{"formula": "In5C3N", "sg": "P63mc", "case": "+1.5% biaxial strain in the (10-10) plane", "xc": "DFT-r2SCAN", "cell volume per atom [Å³ per atom]": 17.1}
{"formula": "C7H8N4Te", "sg": "P21", "case": "-1% biaxial strain in the (010) plane", "xc": "r2SCAN+D3(BJ)", "remark": "doubtful", "electron effective mass m* [m_e]": 4.27}
{"formula": "calcium lead tin oxide CaPbSn2O6", "sg": "Pmm2", "case": "at 6 GPa", "xc": "DFT-PBEsol", "cell volume per atom [Å³ per atom]": 12.9}
{"formula": "Cs2FeSe2O6", "sg": "R-3m", "xc": "DFT-r2SCAN", "lowest zone-center optical phonon frequency (negative if imaginary) [cm⁻¹]": -590.8}
{"formula": "potassium sodium tantalum oxide KNaTa2O6", "sg": "Amm2", "case": "+1.5% biaxial strain in the (001) plane", "xc": "DFT-PBEsol", "lowest zone-center optical phonon frequency (negative if imaginary) [cm⁻¹]": -124.1, "direction-averaged optical dielectric constant": 5.463, "directionally averaged long-wavelength refractive index": 2.337}
{"formula": "tetrataenite (NiFe)", "case": "+2.25% uniaxial strain along [110]", "xc": "DFT (LDA)", "remark": "without LO-TO splitting", "highest Γ-point phonon frequency [cm⁻¹]": 301}
{"formula": "Pt3TeS3Se2", "sg": "P3m1", "case": "-3% biaxial strain in the (0001) plane, other dimensions held", "xc": "r2SCAN+D3(BJ)", "N(E) within ~0.2 eV of E_F [states/eV per atom]": 0.156, "ΔE vs. the undeformed cell [meV atom⁻¹]": 30.13, "average in-plane stress (tensile positive) [GPa]": -8.447}
{"formula": "C4N5S3", "sg": "P-1", "case": "at 1 GPa", "xc": "rVV10", "N(E) within ~0.4 eV of E_F [states/eV per atom]": 0.174}
{"formula": "chromium iridium telluride CrIr2Te4", "sg": "C2/m", "xc": "DFT-PBEsol", "avg. NN distance at the Ir site (7 neighbors) [Å]": 2.691}
{"formula": "Ba2GeO4", "sg": "P21/c", "xc": "SevenNet-0 (machine-learned potential)", "cell volume per atom [Å³ per atom]": 17.9}
{"formula": "Ga4BN4As", "sg": "R3m", "case": "at 4 GPa", "xc": "MS1", "N(E) within ~0.2 eV of E_F [states/eV per atom]": 0.121}
{"formula": "W2TiSiC4", "sg": "P3m1", "xc": "DFT-PBEsol", "elastic stiffness constant C33 [GPa]": 346.0, "elastic stiffness constant C44 [GPa]": 46.63, "Poisson's ratio (Hill)": 0.373, "longitudinal wave velocity of the polycrystalline aggregate [km/s]": 5.953, "polycrystalline shear wave velocity [km/s]": 2.676, "elastic-constant Debye temperature T_D [K]": 391.8}
{"formula": "EuNiGa6 intermetallic", "sg": "P4/mmm", "xc": "DFT-HSE06", "remark": "doubtful", "spin polarization P close to the Fermi level [%]": -0.32}
{"formula": "Ta2Sn2S7Se", "sg": "P3m1", "xc": "PBEsol+SOC", "N(E) within ~0.4 eV of E_F [states/eV per atom]": 0.316}
{"formula": "C4H6N6O3", "sg": "C2/c", "observed": "volume = 9.76 Å³/atom (100 K, diffraction)", "xc": "r2SCAN+D3(BJ)-ATM", "cell volume per atom [Å³ per atom]": 9.5}
{"formula": "americium chloride AmCl2", "sg": "P21/c", "xc": "DFT-PBEsol", "Voigt–Reuss–Hill shear modulus [GPa]": 11.47, "isotropic Young's modulus in the Voigt–Reuss–Hill (VRH) scheme [GPa]": 29.42, "maximum site-projected spin moment [μB]": 6.421, "Poisson's ratio (Hill)": 0.283, "longitudinal wave velocity of the polycrystalline aggregate [km/s]": 2.397, "polycrystalline shear wave velocity [km/s]": 1.319}